Calculated properties

| Formula | Symmetry | Case | Functional | Remark | Highest optical phonon frequency at Γ [cm⁻¹] | experiment |
|---|---|---|---|---|---|---|
| HfNiPtPd | Pmmm | - | DFT-PBEsol | without LO-TO splitting | 210 | - |
| Hf2IrCo3 | R-3m | - | PET-OMat-S (machine-learned potential) | without LO-TO splitting | 303 | - |
| NiLuZn | P-62m | - | SevenNet-l3i5 (machine-learned potential) | without LO-TO splitting | 202 | - |
| SrZn2P2 | I4/mmm | - | DFT-PBEsol | without LO-TO splitting | 300 | SrZn2P2 (P-3m1): highest zone-centre phonon = 313 cm⁻¹ (film, Raman) |
| YAlO₃ | Pnma | -2.4% biaxial strain in the (001) plane, other dimensions held | DFT-PBEsol | without LO-TO splitting | 777 | - |
| H₆O₂ICl | R3m | -1% biaxial strain in the (0001) plane | optB88-vdW | doubtful: it relaxed to a cell whose proportions differ from the given one's by over 8%; without LO-TO splitting | 2814 | - |
| Al₃B₂As₅ | R3m | -2.4% biaxial strain in the (10-10) plane | PET-OMat-S (machine-learned potential) | without LO-TO splitting | 682 | - |
| Ru2CuPtO8 | Immm | -1.5% biaxial strain in the (100) plane, other dimensions held | PET-OMat-S (machine-learned potential) | without LO-TO splitting | 742 | - |
| chalcopyrite AuInTe₂ | - | - | PET-OMat-S (machine-learned potential) | without LO-TO splitting | 150 | - |
| KNbO3 | P4mm | -4.5% uniaxial strain along [001], other dimensions held | PET-MAD-S 1.6 (machine-learned potential) | without LO-TO splitting | 476 | unstrained KNbO3 (orthorhombic perovskite, Amm2): highest zone-centre phonon = 600 cm⁻¹ (ceramic, 300 K, Raman) |
| VClBr₃ | Pmn2₁ | - | rVV10 | without LO-TO splitting | 445 | - |
| In3Ga2P2Sb3 | R3m | +1% uniaxial strain along [0001], other dimensions held | SevenNet-l3i5 (machine-learned potential) | without LO-TO splitting | 310 | - |
| TiAu₄ | I4/m | +2.4% biaxial strain in the (110) plane | DFT-r2SCAN | without LO-TO splitting | 197 | - |
| SnB₂TiSe₆ | R3̄ | - | DFT-HSE06 | without LO-TO splitting | 724 | - |
| YLiSSe | Cmm2 | - | MACE-MPA-0 (machine-learned potential) | without LO-TO splitting | 334 | - |
| FeB | Cmcm | -1.2% biaxial strain in the (001) plane | DFT-r2SCAN | without LO-TO splitting | 812 | - |
| Sr₂CuO₂Br | R3̄m | - | DFT-PBEsol | without LO-TO splitting | 649 | - |
| VGe | P2₁3 | on the lattice of RuGe | DFT-HSE06 | without LO-TO splitting | 340 | - |
| VIrCo | P6₃/mmc | - | DFT-r2SCAN | without LO-TO splitting | 299 | - |
| Ba₄CaTe₅ | I4/mmm | on the lattice of Sr4CaTe5 | PET-OMat-S (machine-learned potential) | without LO-TO splitting | 192 | - |
| Nb4B2SnSe | P-6m2 | - | DFT-HSE06 | without LO-TO splitting | 661 | - |
| CoNiGe₄ | R3̄m | at 7.5 GPa | DFT-PBEsol | without LO-TO splitting | 272 | - |
| Cu₄MnSe₄ | I4̄2m | - | DFT-r2SCAN | without LO-TO splitting | 249 | - |
| CaZnP | C2/m | +3% uniaxial strain along [010], other dimensions held | HSE12s | without LO-TO splitting | 282 | - |
| CdSnGeZnO4 | Pm | - | DFT-PBEsol | without LO-TO splitting | 590 | - |
| Pd₃In | Pmm2 | - | DFT-PBEsol | without LO-TO splitting | 209 | - |
| AuAlS₂ | R3̄m | - | rev-vdW-DF2 | without LO-TO splitting | 462 | - |
| AgBa2TlI6 | R3 | - | DFT-r2SCAN | without LO-TO splitting | 100 | - |
| Sc3Hf2AlRh6 | Immm | -3.6% biaxial strain in the (010) plane, other dimensions held | DFT-r2SCAN | without LO-TO splitting | 316 | - |
| BaRh₂Sb₂ | I4/mmm | - | DFT-HSE06 | without LO-TO splitting | 227 | - |
| CsK3Cl4 | Cmmm | - | DFT-r2SCAN | without LO-TO splitting | 161 | - |
| AgSbF₆ | R3̄ | at 12 GPa | DFT-HSE06 | without LO-TO splitting | 689 | - |